According to TPSS, Al4Ge (space group I4/m, #87) has a V/N of 16.6 A^3/atom.
At the N12 level, TaNb3As2P2 (space group Cm) (-3.6% biaxial strain in the (001) plane) shows a V/N of 15.3 A^3/atom.
According to DFT (LDA), Hg4CdS5 (space group I-4m2) has a V/N of 24.5 A^3/atom.
At the DFT-PBEsol level, SrMgGa4 (space group P6/mmm, #191) shows a V/N of 20.8 A^3/atom.
According to DFT-HSE06, HfZr2Rh6Ga3 (space group Immm) (at 5 GPa) has a V/N of 15.0 A^3/atom.
At the r²SCAN+D3(BJ) level, C5H3ClN2O2 (space group P1, #1) shows a V/N of 11.2 A^3/atom. When it is measured, the volume is 11.50 Å³/atom (100 K, diffraction).
According to DFT-HSE06, Ti4NiAu (space group P4/mmm) has a V/N of 15.6 A^3/atom.
According to DFT (LDA), Nb3CoAl3Ge2 (space group P-62m) has a V/N of 14.6 A^3/atom.
According to PET-OMAD-S (machine-learned potential), TaNb2Au6Al3 (space group Cmmm, #65) has a V/N of 16.3 A^3/atom.
At the r²SCAN+SOC level, LaAg3Al (space group Cm, #8) (remark: doubtful: it relaxed to a cell whose proportions differ from the given one's by over 8%) shows a V/N of 22.0 A^3/atom.
According to r²SCAN+D3(BJ)-ATM, HfSn4S6Se4 (space group P3m1, #156) has a V/N of 24.3 A^3/atom.
According to DFT (LDA), CaAl2Te4 (space group I422) has a V/N of 29.2 A^3/atom.
At the DFT-HSE06 level, Cu2HgSnTe4 (space group I-42m) shows a V/N of 30.5 A^3/atom.
At the DFT-HSE06 level, CsCl (space group P63/mmc) shows a V/N of 43.6 A^3/atom. Experiment gives CsCl (Pm-3m) a volume of 35.04 Å³/atom (diffraction).
According to PET-OMAD-S+D3(BJ) (machine-learned potential), CS2 (space group R-3c, #167) has a V/N of 23.2 A^3/atom.
According to r²SCAN+D3(BJ), BaZnO2 (space group P3121, #152) has a V/N of 16.6 A^3/atom. Measurements on it find a volume of 17.00 Å³/atom (diffraction).
At the DFT-HSE06 level, In8N5P3 (space group P3m1, #156) shows a V/N of 18.8 A^3/atom.
According to DFT-PBEsol, Cu3Au-type Pt3In (ε_[111] = +0.75%, uniaxial) has a V/N of 16.0 A^3/atom. Experiment gives unstrained Pt3In (Pm-3m) a volume of 15.86 Å³/atom (diffraction).
According to PET-MAD-S 1.6 (machine-learned potential), ordered MgS0.5Te0.5 (space group I-42d, #122) has a V/N of 27.6 A^3/atom.
At the r²SCAN+SOC level, BaSnF6 (space group R-3m, #166) shows a V/N of 15.1 A^3/atom.
At the OFR2 level, Cs2OsO2F4 (space group C2/m, #12) (ε_[001] = +2.4%, uniaxial) shows a V/N of 18.3 A^3/atom.
At the PET-OMat-S (machine-learned potential) level, SrCaNI (space group P-6m2, #187) shows a V/N of 25.3 A^3/atom.
At the PET-MAD-S 1.6+D3(BJ) (machine-learned potential) level, Al3NP2 (space group P3m1, #156) (at 5 GPa) shows a V/N of 15.9 A^3/atom.
At the optB86b-vdW level, In3Al2N2P3 (space group R3m, #160) shows a V/N of 19.5 A^3/atom.
According to PET-OMat-S (machine-learned potential), PdAg2Ga (space group Fmmm, #69) has a V/N of 16.6 A^3/atom.
At the DFT (LDA) level, Y2BiSbO8 (space group Cmmm, #65) shows a V/N of 13.3 A^3/atom.
At the rVV10 level, Se2F (space group C2/m, #12) shows a V/N of 19.6 A^3/atom.
According to DFT-r2SCAN, Pd2NiSn (space group Fm-3m, #225) has a V/N of 15.0 A^3/atom.
According to AM05, KLuO2 (space group P63/mmc, #194) has a V/N of 15.2 A^3/atom.
At the Stillinger-Weber (force field) level, ordered ZnSe0.25S0.5Te0.25 (space group I-4, #82) shows a V/N of 22.8 A^3/atom.
At the BEEF-vdW level, MgTl2S4 (space group R-3m, #166) shows a V/N of 26.7 A^3/atom.
At the DFT-PBEsol level, LaPt4Zn2 (space group I4/mmm, #139) shows a V/N of 17.0 A^3/atom.